Simulation summary

At the r2SCAN+rVV10 level, Sc₇InSn₄Se₁₆ [R3m, #160] shows an incompressibility of 39 GPa.
According to r2SCAN+U, liebenbergite (Ni₂SiO₄) has an atomic volume of 10 Å³/atom. In experiments on it, the volume is 10.10 Å³/atom (298 K, diffraction).
At the r2SCAN+DMFT at 600 K with no U on the anions, paramagnetic, at long wavelengths level, Cr₃VO₆ [R3̄, #148] shows a long-wavelength refractive index from DMFT of 2.85.
At the r2SCAN meta-GGA level, LaTcO₅ [P4/nmm, #129] shows a magnetic moment of 0.0 μB/atom.